Calculated properties

Cd6SeS3Te2 (space group C2, monoclinic), +3.6% shear strain between [100] and [010]; revTPSS; calculated band gap 0.7 eV
MnCu2SnTe3Se (space group Cm, monoclinic), on the lattice of MgCu2SnTe3Se; DFT-HSE06 (remark: doubtful); calculated band gap 0.6 eV
ordered Cs0.5Rb0.5TlHgS2 (space group P2, monoclinic), -0.5% biaxial strain in the (001) plane; DFT-HSE06; calculated band gap 2.2 eV
In6GaP7 (space group R3m, rhombohedral); DFT-HSE06; calculated band gap 1.3 eV
B5As2P3 (space group R3m, rhombohedral); DFT-HSE06; calculated band gap 1.7 eV
Nb3Cu2 (space group I4/mmm, tetragonal), on the lattice of V3Cu2; HSEsol; calculated band gap 0.0 eV
zinc-blende GaN, at 8 GPa; HSEsol; calculated band gap 3.4 eV [measured: GaN (cubic, F-43m) at ambient pressure: band gap 3.3 eV]
Sc2Al3 (space group P4/m, tetragonal); HISS+SOC; calculated band gap 0.0 eV
MgSc2CSn (space group P4/mmm, tetragonal); HISS; calculated band gap 0.0 eV
In2BAs2Sb (space group Imm2, orthorhombic); DFT-PBEsol (remark: doubtful: the gap is so narrow that the bands may be crossed or inverted); calculated band gap 0.0 eV
MgZn2O3 (space group I4/mmm), +1.6% biaxial strain in the (001) plane, other dimensions held; mBJ; calculated band gap 3.4 eV [measured: MgZn2O3 (alloy, P63mc): band gap 3.99 eV (film, optical transmission)]
Sn2InN (space group R-3m, rhombohedral); r2SCAN+SOC; calculated band gap 0.0 eV